{"compound": "CaLaSn4", "space_group": "F-43m", "method": "LDA", "formation enthalpy [eV per atom]": -0.41}
{"compound": "Ca3Ag2Al", "space_group": "P4/mmm", "method": "PET-OMat-S (machine-learned potential)", "formation enthalpy [eV per atom]": -0.28}
{"compound": "Sn₈Pb", "space_group": "I4/mmm, #139", "method": "r²SCAN+SOC", "remark": "doubtful: it includes the strain energy of another functional's geometry", "formation enthalpy [eV per atom]": 0.23}
{"compound": "melilite-type Sr₂MnGe₂OS₆", "system": "spins ferromagnetic", "method": "AM05", "remark": "doubtful: it includes the strain energy of another functional's geometry", "formation enthalpy [eV per atom]": -1.20}
{"compound": "Nb₄Co₃PtSi₈", "space_group": "I4̄2m, #121", "method": "PBEsol", "formation enthalpy [eV per atom]": -0.61}
{"compound": "CaMgZnSi₂", "space_group": "I4̄m2, #119", "method": "HSE06", "formation enthalpy [eV per atom]": -0.29}
{"compound": "Sn₂Pt₂S₆TeSe", "space_group": "P1, #1", "method": "LDA", "remark": "doubtful: it includes the strain energy of another functional's geometry", "formation enthalpy [eV per atom]": -0.56}
{"compound": "Cu₃Al₂GaSe₆", "space_group": "C2, #5", "method": "r²SCAN+D3(BJ)-ATM", "formation enthalpy [eV per atom]": -0.56}
{"compound": "Ti2Nb2Cr6CoNi", "space_group": "P2/m", "method": "r2SCAN", "formation enthalpy [eV per atom]": 0.07}
{"compound": "Al₇P₂BiSb₄", "space_group": "R3m, #160", "method": "PBEsol", "formation enthalpy [eV per atom]": -0.14}
{"compound": "V₄GaGeC₂", "space_group": "P6̄m2, #187", "method": "r2SCAN", "formation enthalpy [eV per atom]": -0.59}
{"compound": "Ir4Cu3Al", "space_group": "I4/mmm", "method": "HSE06", "remark": "doubtful: it includes the strain energy of another functional's geometry", "formation enthalpy [eV per atom]": -0.04}
{"compound": "NiAs-type PtSb", "space_group": "P63/mmc", "method": "r²SCAN+SOC", "formation enthalpy [eV per atom]": -0.38, "measured": "formation enthalpy = -105 kJ/mol (298.15 K, direct synthesis calorimetry)"}
{"compound": "Cs₂AgAuTe₂", "space_group": "P6̄m2, #187", "method": "PBEsol", "formation enthalpy [eV per atom]": -0.65}
{"compound": "SrAg2BiF8", "space_group": "P-1", "method": "vdW-DF-cx", "remark": "doubtful: it includes the strain energy of another functional's geometry", "formation enthalpy [eV per atom]": -2.46}
{"compound": "LiS", "space_group": "Fm-3m", "method": "PET-OMat-S (machine-learned potential)", "formation enthalpy [eV per atom]": -0.52}